DFT results

Calculations on I substituting for Te in a sheet of InTe (25% I) with r2SCAN meta-GGA yield a calculated widest gap near the Fermi level of 1.165 eV and a calculated gap between filled and empty levels of 0.000 eV.
Calculations on aluminum-site silicon in AlN (space group Fm-3m) (1-in-16 replacement) with DFT (PBE) (remark: doubtful: the moment doesn't fit the electron count, so bands are partly filled on this k-mesh) yield a calculated widest gap near the Fermi level of 2.875 eV and a calculated gap between filled and empty levels of 0.000 eV. In experiments on undoped AlN (phase not stated), the band gap is 6.2 eV (298 K, second group's measurement, ±0.1 eV, optical absorption).
With r2SCAN meta-GGA, we obtain for oxygen-site nitrogen in wurtzite ZnO (doped with 25% nitrogen) a calculated widest gap near the Fermi level of 0.689 eV and a calculated gap between filled and empty levels of 0.000 eV. As measured, undoped ZnO (P63mc) has a band gap of 3.2 eV (bulk).
Calculations on a neutral oxygen monovacancy (next to 2 Ge and 1 Sn) in ordered Sn0.5Ge0.5O2 (space group P2/c) (24 atoms per supercell) with r2SCAN meta-GGA yield a calculated widest gap near the Fermi level of 1.980 eV and a calculated gap between filled and empty levels of 1.980 eV.
Calculations on cubic K3Sb (space group Fm-3m) with DFT (PBE) yield a calculated widest gap near the Fermi level of 0.952 eV and a calculated gap between filled and empty levels of 0.952 eV. Experimentally, it has a band gap of 1.4 eV (cubic, p-type).
With HSE06@PBE, we obtain for a neutral oxygen monovacancy (next to 2 Ge and 1 Sn) in ordered Sn0.25Ge0.5Si0.25O2 (space group Cmmm) (24 atoms per supercell) a calculated widest gap near the Fermi level of 3.255 eV and a calculated gap between filled and empty levels of 3.255 eV.
Calculations on Ga substituting for Mg (4-fold site) in inverse spinel Mg2SnO4 (space group Imma) (1 in 8) with DFT-LDA yield a calculated widest gap near the Fermi level of 1.630 eV and a calculated gap between filled and empty levels of 0.000 eV.
With DFT-LDA, we obtain for YScAlN3 (space group P3m1) a calculated widest gap near the Fermi level of 0.247 eV and a calculated gap between filled and empty levels of 0.247 eV.
Calculations on FeSi-type RuGe with HSE06@PBE (remark: doubtful: the k-points may have missed a band edge, or a crossing of bands) yield a calculated widest gap near the Fermi level of 0.634 eV and a calculated gap between filled and empty levels of 0.634 eV. Measurements on RuGe (P213) find a band gap of 0.15 eV (B20 cubic, ceramic, electrical resistivity).
Calculations on a neutral barium monovacancy in ordered Ba0.5Sr0.5TiO3 (space group P4mm) (40 atoms per supercell) with DFT (PBE) (remark: doubtful: the moment doesn't fit the electron count, so bands are partly filled on this k-mesh) yield a calculated widest gap near the Fermi level of 1.947 eV and a calculated gap between filled and empty levels of 0.000 eV. As measured, Ba0.5Sr0.5TiO3 (alloy, Pm-3m) has an optical gap of 3.96 eV (film).
Calculations on selenium-site bismuth in CaY2Te2Se2 (space group P2/m) (1-in-8 replacement) with DFT (PBE) yield a calculated widest gap near the Fermi level of 0.235 eV and a calculated gap between filled and empty levels of 0.153 eV.
With optB88-vdW, we obtain for ordered MoS0.75Te1.25 (space group Pm) a calculated widest gap near the Fermi level of 0.510 eV and a calculated gap between filled and empty levels of 0.510 eV.
With DFT-LDA, we obtain for Bi2Ti4O11 (space group C2/m) a calculated widest gap near the Fermi level of 1.993 eV and a calculated gap between filled and empty levels of 1.993 eV. In the lab, Bi2Ti4O11 (monoclinic, C2/c) shows an optical gap of 3.24 eV (powder, UV-Vis diffuse reflectance).
Calculations on ScGe2SbTe5 (space group P3m1) with DFT (PBE) yield a calculated widest gap near the Fermi level of 0.401 eV and a calculated gap between filled and empty levels of 0.401 eV.
Calculations on selenium-site chlorine (site 5 of 6) in ordered Ga0.5Al0.5Se0.75S0.25 (space group P3m1) (1-in-18 replacement) with HSE06 hybrid DFT yield a calculated widest gap near the Fermi level of 1.505 eV and a calculated gap between filled and empty levels of 0.000 eV.
With HSE03, we obtain for CsRbSnI6 (space group F-43m) a calculated widest gap near the Fermi level of 2.126 eV and a calculated gap between filled and empty levels of 0.460 eV.
With HSE06 hybrid DFT, we obtain for the neutral sulfur self-interstitial in InPS4 (space group I-4) (30 atoms per supercell) a calculated widest gap near the Fermi level of 2.725 eV and a calculated gap between filled and empty levels of 2.725 eV. In experiments on undoped InPS4 (I-4), the band gap is 3.44 eV.
Calculations on a neutral silicon monovacancy (4-fold site) in ordered Ge0.5Si2.5N4 (space group R-3m) (28 atoms per supercell) with DFT (PBE) yield a calculated widest gap near the Fermi level of 2.133 eV and a calculated gap between filled and empty levels of 0.000 eV.
Calculations on AlBP2 (space group P-4m2) with B3LYP yield a calculated widest gap near the Fermi level of 2.046 eV and a calculated gap between filled and empty levels of 2.046 eV.
Calculations on a neutral sulfur monovacancy (next to 3 Ti) in TiSnS4 (space group P-3m1) (-1.2% biaxial strain in the (0001) plane, 24-atom supercell) with DFT-LDA (remark: doubtful: the moment doesn't fit the electron count, so bands are partly filled on this k-mesh) yield a calculated widest gap near the Fermi level of 0.412 eV and a calculated gap between filled and empty levels of 0.000 eV.
With PBEsol+D3(BJ), we obtain for Al substituting for Sn (4-fold site) in Sn3N4 (space group I41/amd) (1 in 12) a calculated widest gap near the Fermi level of 0.333 eV and a calculated gap between filled and empty levels of 0.000 eV. Measurements on undoped Sn3N4 (γ, spinel, Fd-3m) find a band gap of 1.55 eV.
With DFT (PBEsol), we obtain for germanium-site silicon in ordered MgSn0.5Ge0.5O3 (space group R3) (1-in-4 replacement) a calculated widest gap near the Fermi level of 3.217 eV and a calculated gap between filled and empty levels of 3.217 eV.
Calculations on a neutral nitrogen monovacancy (next to 6 Al) in ordered Al0.75Ga0.25N (space group Pm-3m) (32 atoms per supercell) with DFT-LDA yield a calculated widest gap near the Fermi level of 1.804 eV and a calculated gap between filled and empty levels of 0.000 eV. Experimentally, Al0.75Ga0.25N (alloy, wurtzite, P63mc) has a band gap of 5.25 eV (film, 300 K, deep-UV photoluminescence).
Calculations on ordered WS1.5Se0.5 (space group P3m1) with HSE06@PBE yield a calculated widest gap near the Fermi level of 1.318 eV and a calculated gap between filled and empty levels of 1.318 eV.